Calculations on Na substituting for K in KAcCl4 [P4/mmm] (12.5% Na) with PBEsol yield a theoretical largest energy gap near the Fermi level of 4.443 eV and a theoretical HOMO-LUMO energy gap ΔEHL of 4.443 eV.

Calculations on a Hg dopant on an Al site (next to 6 Ni) in AlCuNiZr [P-3m1, No. 164] (1 out of 8) with r²SCAN+rVV10+SOC yield a ΔE_sub of 1.45 eV.

With r²SCAN, we obtain for a neutral Pb vacancy (site 3 of 4) in Pb7S5Se2 [R-3m] (42-atom cell) an average outward displacement of the defect's nearest neighbors of 0.133 Å and a greatest distance moved by any host atom of 0.145 Å.

With r²SCAN+SOC, we obtain for an As dopant on a Ge site (9-fold site) in Ca5Ge3 [I4/mcm, No. 140] (1 out of 12) a ΔE_sub of -1.34 eV.

Calculations on IrFe5 [Cmmm, No. 65] with SevenNet-l3i5 (machine-learned potential) yield an E_f of -0.11 eV atom⁻¹.

Calculations on a neutral vacant Hf site in NbTaHf2C4 [I4/mmm, No. 139] (32-atom simulation cell, with respect to the elemental phases) with r²SCAN yield an energy of formation of 6.87 eV.

With SOGGA, we obtain for the neutral Se self-interstitial in SnGe4SSe4 [Cm, No. 8] (30-atom simulation cell, with respect to the elemental phases) (remark: doubtful: it includes the strain energy of another functional's geometry) an energy of formation of 1.41 eV.

Calculations on In substituting for Hf (8-fold site) in Hf5Ge3 [P63/mcm] (1 in 20) with HSE06 yield a N(E) within ~0.4 eV of EF of 0.388 states/eV per atom.

Calculations on SnNiCuAg [Ama2, No. 40] with r²SCAN-L yield a N(E) within ~0.4 eV of EF of 0.429 states/eV per atom.

With optB88-vdW, we obtain for B2 AlRu [Pm-3m, No. 221] a N(E) within ~0.4 eV of EF of 0.788 states/eV per atom.

With r²SCAN+SOC, we obtain for a neutral vacant Ga site (5-fold site) in Ga2PtIrBa [P4/nmm, No. 129] (30-atom simulation cell, with respect to the elemental phases) (remark: doubtful: it includes the strain energy of another functional's geometry) an energy of formation of 2.79 eV.

With HSE06, we obtain for PtSrGe [P2_13, No. 198] a N(E) within ~0.4 eV of EF of 0.198 states/eV per atom.

With optB86b-vdW, we obtain for an Au dopant on a Mg site in Pb5Mg2Se7 [P-1, No. 2] (1 out of 4) a theoretical largest energy gap near the Fermi level of 0.459 eV and a theoretical HOMO-LUMO energy gap ΔEHL of 0.000 eV.

Calculations on MgCa2BaSi2O8 [P-3, No. 147] with optPBE-vdW yield a volume per atom of 12.7 Å3/atom. Experiment gives it a volume of 12.38 Å³/atom (diffraction).

With LDA, we obtain for NiCoSi4(100) [Pmmn, No. 59] (7.5 Å thick film) a WF of 5.18 eV.

Calculations on Au2Ca2PSb(11-20) [P3m1, No. 156] (6.7 Å thick film) with r²SCAN yield a theoretical lowest direct bandgap of 1.445 eV.

Calculations on BaSrZn2SiSn [P3m1, No. 156] with vdW-DF2 (remark: doubtful: it includes the strain energy of another functional's geometry) yield an E_f of -0.50 eV atom⁻¹.

With PBEsol, we obtain for NiCoBaP2(100) [I-4m2, No. 119] (5.7 Å thick film) a surface energy of 1.13 J m-2.

With HSEsol, we obtain for Li2BrI(110) [I-42d, No. 122] (10.7 Å thick film) a VBM depth below vacuum of 7.37 eV.

With LAK, we obtain for Al3Ga3N5P [P1] a theoretical band gap of 2.71 eV.

With r²SCAN, we obtain for an In dopant on a Ga site (5-fold site) in Al4Ga3CuCa2 [C222, No. 21] (1 out of 9) a N(E) within ~0.4 eV of EF of 0.251 states/eV per atom.

Calculations on B6P [R-3m, No. 166] with PBEsol yield a theoretical band gap of 2.39 eV. As measured, it has a band gap of 3.35 eV.

With AM05, we obtain for the (010) surface of Zn2SiF8 [C2/m] (9.7 Å film) an EA of 4.38 eV.

With r²SCAN, we obtain for a neutral Ca-on-Mg antisite (14-fold site) in CaMg8Al4 [C2/m] (26-atom cell) a N(E) within ~0.4 eV of EF of 0.387 states/eV per atom.